crystal	space group	system	method	remark	result	experiment
chalcopyrite zinc tin arsenide	-	-	DFT-PBEsol	-	bulk modulus K 61 GPa	-
TiTaNb2	Fm-3m	-	WC	doubtful: it includes the strain energy of another functional's geometry	E$_{f}$ 0.04 eV atom⁻¹	-
zinc-blende InP	F-43m	at 2 GPa	PET-MAD-S 1.6 (machine-learned potential)	-	average volume per atom 25.0 Å^3/atom	InP (F-43m) at ambient pressure: volume = 25.41 Å³/atom (diffraction)
L12 Al$_{3}$Li	-	-	DFT-PBEsol	-	ω$_{max}$(Γ) of the simulation cell 375.8 cm^-1; ν (Hill average) 0.253; longitudinal sound speed in the polycrystalline material 7.268 km/s; speed of sound (shear waves, polycrystal) 4.177 km/s; θ$_{D}$ from the mean sound velocity 548.5 K	-
MoNb	No. 11	-	PET-OMAD-S (machine-learned potential)	-	softest optical mode frequency at q = 0 (negative if unstable) 166.0 cm^-1	-
HfNbC2	P-3m1	on the lattice of TaNbC2	DFT-PBEsol	-	DOS near E$_{F}$ (about ±0.2 eV) 0.325 states/eV per atom; Fermi-surface average of v$_{F}$ 5.352 10⁵ m/s; Drude plasma energy ħω_p averaged over directions 4.789 eV; ω$_{p}$ (basal plane) 5.008 eV; Drude ħω_p (c-axis component) 4.316 eV; orientation-averaged ρλ product 12.28 10⁻¹⁶ Ω m²	-
wurtzite CdTe	P63mc	at 6 GPa	Stillinger-Weber (force field)	-	average volume per atom 29.1 Å^3/atom	CdTe (F-43m) at ambient pressure: volume = 34.01 Å³/atom (diffraction)
rock-salt RbBr	Fm-3m	-	PET-OMAD-S (machine-learned potential)	-	average volume per atom 40.1 Å^3/atom	volume = 40.65 Å³/atom (diffraction)